DFT results

Compound  Space group  System  Theory  Volume [Å³ per atom]  experimental value
Li3InGeSe5  Pna21  -  DFT-r2SCAN  24.9  -
V7Sc3C8  I4/m  -  DFT-r2SCAN  10.9  -
PtLi  P-6m2  -  r2SCAN+D4  13.5  volume 13.62 Å³/atom (diffraction)
Cu2HgSnTe3Se  Cm  -  r2SCAN+rVV10  28.3  -
K6Si2H5S4F  P21  -  DFT-HSE06  23.0  -
Ti4Hg2C2N  P-3m1  -  DFT-r2SCAN  13.2  -
Ir5Co3Sc8Ba2  I4/mmm  -  DFT-r2SCAN  20.8  -
TiAlSmCaO6  Pc  -  DFT-r2SCAN  10.8  -
RuCu2O5  I4mm  -  r2SCAN+U+rVV10  15.9  -
Nb7Ba2O8F2  I4/mmm  -  DFT-r2SCAN  14.2  -
GaNi6Si  P4/mmm  -  DFT-r2SCAN  10.7  -
ordered Sn0.75Ge0.25WO4  R3  -  DFT-HSE06  18.5  -
tetragonal copper(I) sulfide  -  -  r2SCAN+rVV10  14.3  volume 15.02 Å³/atom (diffraction)
Sc2Sr3N4  C2/c  -  DFT-r2SCAN  17.6  -
Au8Sc6SrKGe8  P3m1  -  DFT-r2SCAN  20.5  -
Ir8Zn4GaSi3  I4/mmm  -  DFT-r2SCAN  13.2  -
La3TlO5  R-3m  -  DFT-r2SCAN  18.0  -
CaYPd6B  F-43m  -  DFT-r2SCAN  16.0  -
MgSiB2O6  R-3  -  DFT-r2SCAN  8.2  -
TlLiBr4  P21/c  -  r2SCAN+rVV10  29.5  -
HfCa4N4  P-1  -  DFT-r2SCAN  16.8  -
Al3Rh2La  Cmcm  -  DFT-r2SCAN  18.4  -
BeCN2  Cmc21  -  DFT-r2SCAN  7.5  -
Re4V5S  Cmcm  -  DFT-PBEsol  13.4  -
La27As22Te7  C2/m  spin polarization neglected  r2SCAN+rVV10  31.5  -
Tl4Cu3CdF12  Im-3  -  DFT-r2SCAN  14.8  -
LaAsS  Pnma  -  r2SCANh  24.2  -
Sr5O2(AsO3)(AsO4)  P21  -  HSEsol  16.6  -
Nb4C3Sb2  R-3m  -  r2SCAN+rVV10  16.0  -
Al2MgSe4  R-3m  -  r2SCANh  24.6  -
GaBe2PN4  Pc  -  DFT-r2SCAN  8.6  -
AgZrSb2  Pmmn  -  DFT-r2SCAN  23.3  -